Calculated properties

Q: What does r²SCAN+rVV10 give for SnS [Cmc21]?
A: The bulk modulus is 29 GPa.
Measurements on SnS (Pnma) find a bulk modulus of 36.6 GPa (synchrotron powder XRD under pressure).

Task: estimate the r²SCAN result for GaMgF₅ [C222₁, No. 20].
Answer: bulk modulus 89 GPa

Task: estimate the r²SCAN+rVV10 result for Y3Ni4Zn2 [Amm2].
Answer: bulk modulus 102 GPa

Task: estimate the r²SCAN result for Ti5Re4Cu [P4/mmm].
Answer: bulk modulus 207 GPa

Task: estimate the r²SCAN+D4 result for Hf₃Se₂ [I4/mmm, No. 139].
Answer: bulk modulus 61 GPa

Q: What does r²SCAN give for Hg₈Mg₃Sr₃ [Immm, No. 71]?
A: The bulk modulus is 44 GPa.

Task: estimate the PBEsol result for Mn2Fe3Al4 [P-3m1].
Answer: bulk modulus 166 GPa

Q: What does PBEsol give for Ti₃SiN₂ [P6₃/mmc, No. 194]?
A: The bulk modulus is 222 GPa.

Task: estimate the r²SCAN+U result for Li₂Mn₃B₃O₉ [P1̄, No. 2].
Answer: bulk modulus 82 GPa

Task: estimate the r²SCAN result for CdCuEr₂ [P4/mmm, No. 123].
Answer: bulk modulus 71 GPa

Task: estimate the r²SCAN+U result for Cu2NiTeO6 [Ibca].
Answer: bulk modulus 167 GPa

Task: estimate the r²SCAN result for Sr3Cr2O8 [R-3m].
Answer: bulk modulus 90 GPa

Q: What does r²SCAN give for PdSrTeO₆ [P312, No. 149]?
A: The bulk modulus is 105 GPa.

Task: estimate the r²SCAN result for Sr3GaGe3 [C2/m].
Answer: bulk modulus 42 GPa

Q: What does r²SCAN give for Ga2Ti5N3 [R-3m]?
A: The bulk modulus is 185 GPa.

Task: estimate the r²SCAN+rVV10 result for Y2In2Se5 [P-3m1].
Answer: bulk modulus 37 GPa